Simulation summary

compound; symmetry; case; theory; remark; result; measured
GaAuNa2F6; No. 12; -0.5% (100) biaxial strain; DFT-PBEsol; doubtful; direction-averaged hole mass m_h (harmonic mean) 4.720 m₀; -
Hf5Os4Co; P4/mmm; -3% biaxial strain in the (001) plane; HSEsol; -; "mean density of states in a window of roughly ±0.2 eV centred on E_F 0.196 states/eV per atom; maximum site-projected spin moment 1.666 Bohr magnetons"; -
Zn5Hg3S5Se3; No. 156; +1% (0001) biaxial strain; SOGGA; -; theoretical band gap E_g 0.00 eV; -
SnSr2Te3; No. 164; cell parameters taken from Ca2SnTe3; DFT-r2SCAN; -; "Hill-averaged shear modulus G_H 27.37 GPa; E_VRH 70.58 GPa; elastic modulus C11 89.69 GPa; elastic modulus C12 28.79 GPa; elastic modulus C13 47.03 GPa"; -
ZrSrTeO6; No. 149; P = 9 GPa; TPSS; -; "absorption edge at α = 10 μm⁻¹ 4.235 eV; 589 nm reflectivity 11.68 %; real refractive index (589 nm) 2.038; imaginary refractive index (589 nm) 0.000; real refractive index (193 nm) 2.293; imaginary refractive index (193 nm) 0.600"; -
α-Zn3P2; No. 137; uniaxially strained by +1.2% along [001]; DFT (LDA); -; theoretical band gap E_g 0.17 eV; unstrained Zn3P2 (P42/nmc): band gap = 1.5 eV
TiZr2S3Se3; No. 146; uniaxial ε_[11-20] = +1%, ε_⊥ = 0; r2SCAN0; -; theoretical band gap E_g 1.92 eV; -
rhombohedral NiLaO3; -; uniaxially strained by -1.2% along [1-100]; DFT-HSE06; -; theoretical band gap E_g 0.00 eV; unstrained NiLaO3 (R-3c): band gap = 0 eV (a metal, no gap)